Calculated properties

At the DFT-r2SCAN level, Ag1 Al2 La1 Pd2 [#164] shows an energy of formation of -0.7 eV/atom.

According to SCAN, ordered Ta1.5Nb1.5Te [#155] ((1,1) superlattice) has a calculated band gap of 0.0 eV.

At the DFT-PBEsol level, Mo1 Pt2 [#71] shows a density of states within about 0.4 eV of the Fermi level of 0.587 states/eV per atom.

According to SOGGA, MnP-type PdSi [Pnma] has a density of states within about 0.4 eV of the Fermi level of 0.264 states/eV per atom.

At the AFQMC level, cubic CaGeO3 perovskite shows a volume of 10 Å³/atom. Measurements on CaGeO3 (Pnma) find a volume of 10.32 Å³/atom (diffraction).

At the DFT-PBEsol level, CaMnO2 [Pmmn] (2 + 2 superlattice) shows a largest spin moment on one atom of 4.421 μB.

According to DFT-PBEsol, Bi1 Co1 In2 La1 [#123] has a bulk modulus of 70 GPa.

According to PET-OMAD-S (machine-learned potential), Cd6 La1 Y1 [#123] ((1,1) superlattice) has a bulk modulus of 56 GPa.

At the MACE-MPA-0 (machine-learned potential) level, Ag2 In1 [#63] shows an energy of formation of -0.1 eV/atom.

At the DFT-r2SCAN level, Au1 Cs2 Cu1 Se1 Te1 [#12] ((2,2) superlattice) shows an energy of formation of -0.8 eV/atom.

At the PBEsol+DMFT level, Cu3Au-type TiIr3 shows a largest lasting moment of a d shell in the paramagnet of 0.037 μB, a largest instantaneous moment of a d shell of 1.565 μB and a mass enhancement of the quasiparticles of 1.015.

According to HSE06+D3, TiPt2Se6 [R-3] has a calculated band gap of 1.1 eV.

At the DFT-PBEsol level, ordered CuAl0.5Ga0.5Te2 [#7] ((2,2) superlattice) shows a hole mass (harmonic mean over directions) of 0.170 m_e.

At the rSCAN level, Au1 Rh1 Sr4 [#123] ((1,1) superlattice) shows a density of states within about 0.4 eV of the Fermi level of 0.397 states/eV per atom.

According to DFT-r2SCAN, Au1 Cu1 Hg1 La1 [#12] ((2,2) superlattice) has a mean distance from Au to its 10 nearest neighbours of 2.988 Å and a mean distance from Hg to its 10 nearest neighbours of 3.089 Å.

According to BLYP, Ca2LuGeN [P4/mmm] has a calculated band gap of 0.0 eV.

At the DFT-HSE06 level, antifluorite Mg2C shows a lattice constant a of 5.411 Å, a density of 2.542 g/cm³, a mean distance to the nearest neighbour of 2.343 Å and a mean distance from Mg to its 4 nearest neighbours of 2.343 Å. In the lab, it shows a density of 2.503 g/cm³ (cubic).

At the DFT-PBEsol level, Mo6 Nb4 Ta1 Ti1 [#65] ((2,2) superlattice) shows an energy of formation of -0.1 eV/atom.

At the DFT-HSE06 level, Fe1 Li1 Sn1 Ta1 [#216] shows a calculated band gap of 1.5 eV.

At the DFT-r2SCAN level, Cu3Ag3Al2 [P21/m] (2 + 2 superlattice) shows an energy of formation of -0.1 eV/atom.

According to DFT-PBEsol, Hf1 N2 Sc1 [#123] has an energy of formation of -2.1 eV/atom.

At the DFT (LDA) level, Ba2HFI2 [P-4m2] (1 + 1 superlattice) shows a volume of 27 Å³/atom.

According to DFT-PBEsol, ordered Mg0.5Cd0.5Te [#164] ((1,1) superlattice) has a volume of 27 Å³/atom.

According to GLLB-SC, Be1 Ca2 H2 Mg1 Sb2 [#156] ((1,1) superlattice) has a hole mass (harmonic mean over directions) of 0.361 m_e.